First-principles data

According to DFT-HSE06, Li2HgSiSe2Te2 (Fmm2) has a maximum first-shell bond length around mercury of 2.820 Å.
At the B3LYP level, ZnV2O6 (zinc metavanadate) (#5) (-0.75% (100) biaxial strain) shows a calculated bandgap of 4.39 eV. Measurements on unstrained ZnV2O6 (C2/m) find a band gap of 2.09 eV (powder, diffuse reflectance).
At the vdW-DF3-opt2 level, polar orthorhombic hafnium dioxide (#29) shows a V/N of 11.1 Å³/atom. Experimentally, HfO2 (P21/c) has a volume of 11.53 Å³/atom (diffraction).
According to MACE-MPA-0+D3(BJ) (machine-learned potential), In2SiGeS6 (#8) has a B0 of 36 GPa.
According to DFT (LDA), Ni2AgAl3 (P4/mmm) has an E_f of -0.51 eV atom⁻¹.
At the DFT-r2SCAN level, Al2O3 (aluminium oxide) (#160) (-1.5% (0001) biaxial strain) (remark: without LO-TO splitting) shows an ω_max(Γ) of 940 1/cm. Experiment gives unstrained Al2O3 (corundum, R-3c) a highest zone-centre phonon of 751 cm⁻¹ (ceramic, Raman backscattering).
According to DFT-r2SCAN, SrRhGa (#129) (-1.5% (001) biaxial strain) has a V/N of 23.7 Å³/atom.
At the AM05 level, MoNi3 (P63/mmc) shows a density of states within about 0.2 eV of the Fermi energy of 1.047 states/eV per atom.
At the DFT-r2SCAN level, HfAl7 (#225) shows a V/N of 16.6 Å³/atom.
According to HSE06+D3, Sr2SCl2 (#166) (lattice parameters set to Sr2SBr2 values) has an average nearest-neighbor distance of 2.933 Å and an avg. NN distance at the Cl site (3 neighbors) of 2.900 Å.
At the DFT-HSE06 level, Na2YScS4 (#10) shows a calculated bandgap of 2.93 eV.
At the DFT (LDA) level, YCuO3 (#167) shows an E_f of -2.31 eV atom⁻¹.